Simulation summary

Task: estimate the r2SCAN+U result for SrCaFe4O7 (Cc).
Answer: shear modulus 37 GPa and Young's modulus 99 GPa

Q: What does an independent-particle absorption spectrum (r2SCAN+rVV10, shifted to G0W0's gap) give for K2ZnTe2 (No. 72) (gap: G0W0, wavelength: 589, thickness: 500)?
A: The calculated height of the onset of absorption above the band gap is 0.33 eV, the refractive index at 589 nm is 2.20 and the birefringence at 589 nm is 0.117.

Q: What does r2SCAN+U give for MgV6O5F19 (No. 1)?
A: The volume is 12.9 Å³ per atom.

Q: What does DFT-r2SCAN give for Ti2NbC3 (No. 164)?
A: The formation energy is -0.89 eV per atom.

Q: What does DFT-r2SCAN give for K3LiPb4 (No. 63)?
A: The formation energy is -0.37 eV per atom.

Q: What does DFT-r2SCAN give for SrIr2P2 (No. 154)?
A: The density is 9.55 g/cm³, the energy above competing phases is -101 meV/atom and the cohesive energy is 5.59 eV/atom.

Q: What does DFT-r2SCAN give for the (551) surface plane of cesium hexafluorocobaltate(IV) (No. 225) (ISPIN = 1)?
A: The work function is 7.14 eV.

Task: estimate the DFT-r2SCAN result for Sc4SbTe3 (No. 194).
Answer: net magnetic moment 0.00 μB per atom

Q: What does DFT-r2SCAN give for cotunnite-type strontium hydride(102)?
A: The surface energy is 0.51 J/m².

Task: estimate the HSE06, with r2SCAN's spin-orbit correction result for Ba5Bi2Te2S6 (No. 164).
Answer: calculated band gap in the cell 0.39 eV

Q: What does DFT-r2SCAN give for CaW3O9 (Cmcm)?
A: The density is 6.75 g/cm³, the energy above competing phases is 125 meV/atom, the cohesive energy is 6.36 eV/atom and the states at Fermi level is 0.34 per eV per atom.

Q: What does DFT-HSE06 give for NiAs-type BaO (P63/mmc)?
A: The calculated band gap is 3.82 eV.
When BaO (rocksalt, Fm-3m) is measured, the band gap is 4.0 eV.

Q: What does DFT-r2SCAN give for YPt2Zn4 (No. 136)?
A: The volume is 16.7 Å³ per atom.

Task: estimate the DFT-HSE06 result for zirconium silicate (No. 141).
Answer: formation energy -3.29 eV per atom
Experiment gives it a formation enthalpy of -2033.4 kJ/mol (zircon).

Task: estimate the DFT-r2SCAN result for CdAlSbTe (No. 160).
Answer: bulk modulus 47 GPa

Task: estimate the DFT-r2SCAN result for the (013) surface of TaCoSi (Pnma) (no spin).
Answer: surface energy 2.94 J/m²

Q: What does DFT-r2SCAN give for TiTa5C6(131) (No. 12)?
A: The surface energy is 1.78 J/m².

Task: estimate the G0W0@HSE06 with spin-orbit coupling result for K2NaGaAs2 (No. 72).
Answer: inversion energy by G0W0 (negative if inverted) 1.99 eV and margin of the class by G0W0 1.99 eV

Task: estimate the DFT-r2SCAN result for Ca2Ga7Ge (No. 99).
Answer: volume 20.2 Å³ per atom

Task: estimate the DFT-r2SCAN result for BaCdOSe (No. 63).
Answer: bulk modulus 52 GPa

Task: estimate the PBEsol+DMFT at 600 K with a fixed double counting result for BaSm2CoO5 (Immm) (double counting: fixed, bands: pbesol, kelvin: 600) (remark: 4f levels left out).
Answer: magnetic ions' share of the states at the poorer edge of the gap by DMFT, taken as 0 if there is no gap or a wide band sets it 44 %

Q: What does DFT-r2SCAN give for NaIrS2(0001) (No. 166) (remark: may be polar)?
A: The surface energy is 1.17 J/m².

Task: estimate the DFT-r2SCAN result for the (10-10) surface of LaIrSn (P-62m).
Answer: work function 2.75 eV

Q: What does diffusion Monte Carlo on cohesion (with LDA's fixed nodes, against r2SCAN) give for CaBe2As2 (No. 164)?
A: The correction by diffusion Monte Carlo to the cohesive energy is -0.26 eV per atom.

Q: What does r2SCAN+U, at 0 K, by one route give for rhombohedral bismuth ferrite?
A: The spontaneous polarisation is 103.8 μC/cm².
Measurements on it find a spontaneous polarisation of 100 μC/cm².

Q: What does r2SCAN+rVV10 give for Mg3Si2O5(OH)4 (P31m)?
A: The volume is 9.8 Å³ per atom.
As measured, Mg3Si2O5(OH)4 (P31m) has a volume of 9.90 Å³/atom (diffraction).

Task: estimate the DFT-r2SCAN result for CaRhBi2 (No. 129) (remark: the magnetic order is undecided).
Answer: largest atomic moment 0.35 μB, magnetisation 0.04 T, size of the spin polarisation at Fermi level 11 % and lead of parallel spins over the best other order 0.0 meV per magnetic atom

Task: estimate the DFT-r2SCAN result for Mn2FeAl(110) (No. 44).
Answer: surface energy 2.16 J/m²

Q: What does DFT-PBEsol give for BaCo2Ge2(105) (No. 139) (ISPIN = 1)?
A: The work function is 3.06 eV.

Task: estimate the vdW-DF-cx result for ScSbTe (No. 62).
Answer: formation energy -0.92 eV per atom

Q: What does DFT-r2SCAN give for Hf4Ni3P8(112) (No. 115) (ISPIN = 1)?
A: The surface energy is 1.39 J/m².

Task: estimate the DFT-r2SCAN result for MnAl3 (No. 187).
Answer: calculated band gap 0.00 eV
Measurements on MnAl3 (phase not stated) find a band gap of 0 eV (metallic, no gap).